Computed values

formula & space group & system & observed & theory & remark & top optical phonon [cm⁻¹] \\
\hline
BaPbF4 & P4/mmm, no. 123 & - & - & GGA-PBEsol & without LO-TO splitting & 324 \\
NaC2Se2 & C2/m & - & - & r2SCAN meta-GGA & without LO-TO splitting & 1432 \\
InSb (indium antimonide) & - & +1.2% uniaxial strain along [001] & unstrained InSb (zinc blende, F-43m): highest zone-centre phonon = 180 cm⁻¹ (Raman spectroscopy) & r2SCAN meta-GGA & without LO-TO splitting & 173 \\
Zn6S4SeTe & P3m1 & - & - & Stillinger-Weber (force field) & without LO-TO splitting & 453 \\
TiTaSi2 & P2/m & - & - & GGA-PBEsol & without LO-TO splitting & 382 \\
Ti2IrCu5 & C222 & - & - & PET-OMat-S (machine-learned potential) & without LO-TO splitting & 261 \\
AsSeCl & P3m1, no. 156 & +3% biaxial strain in the (0001) plane & - & rVV10 & without LO-TO splitting & 242 \\
BeCd3Se2Te2 & Cmm2, no. 35 & - & - & GGA-PBEsol & without LO-TO splitting & 425 \\
Pb3HgSe2Te2 & R3m, no. 160 & - & - & GGA-PBEsol & without LO-TO splitting & 134 \\
SbAu3 & Pmmn, no. 59 & - & - & GGA-PBEsol & without LO-TO splitting & 141 \\
BaMg2O3 & Immm, no. 71 & +1.6% biaxial strain in the (100) plane & - & GGA-PBEsol & without LO-TO splitting & 490 \\
LaCuAl2Ga & I4mm, no. 107 & -1.5% biaxial strain in the (001) plane & - & r2SCAN meta-GGA & without LO-TO splitting & 295 \\